Mo3ReS6Se2 (P3m1), +3% shear strain between [1-100] and [11-20] by GFN1-xTB (tight binding) → density of states within about 0.4 eV of the Fermi level 0.247 states/eV per atom, energy relative to the unstrained cell 1.679 meV/atom, shear stress 1.022 GPa
beta-NaS (P63/mmc), +2% biaxial strain in the (0001) plane by DFT (r2SCAN) → calculated smallest direct gap 1.746 eV
trigonal ordered WS₀.₇₅Se₁.₂₅ (P3m1, #156), P3m1 order with 30% unlike pairs by GLLB-SC → calculated band gap 1.12 eV
tetragonal AgZr₂ (I4/mmm, #139) by EAM (force field) (remark: doubtful: it relaxed to a cell whose proportions differ from the given one's by over 8%) → volume 21.4 Å³ per atom; vs measured: volume 21.08 Å³/atom (diffraction)